How well do first-principles methods describe Bi2Al4O9 (Pbam)?

Bulk modulus
- calculated, DFT (PBEsol): 113 GPa
- calculated, the RPA on the bulk modulus (on r2SCAN's orbitals): 120.7 GPa
- calculated, DFT (r2SCAN): 122 GPa
- calculated, r2SCAN+rVV10: 127 GPa
- expt.: 122 GPa (synchrotron powder XRD in diamond anvil cell)